First-principles data

| crystal | space group | system | theory | remark | maximum zone-center phonon frequency (no LO-TO splitting) [1/cm] | measured |
|---|---|---|---|---|---|---|
| Cu2SbBr | P3m1 | - | PET-OMat-S (machine-learned potential) | without LO-TO splitting | 219 | - |
| hexagonal gallium nitride | - | +1% biaxial (0001) strain at constant perpendicular cell length | DFT (PBEsol) | without LO-TO splitting | 663 | unstrained GaN (P63mc): highest zone-centre phonon 692 cm⁻¹ (300 K, inelastic x-ray scattering) |
| Ti6BSn2 | P-62m | - | PET-OMat-S (machine-learned potential) | without LO-TO splitting | 546 | - |
| tellurium-I | - | +0.8% strain applied along the [1-100] axis | SevenNet-l3i5 (machine-learned potential) | without LO-TO splitting | 101 | unstrained Te (P3221): highest zone-centre phonon 141 cm⁻¹ (Raman at room temperature) |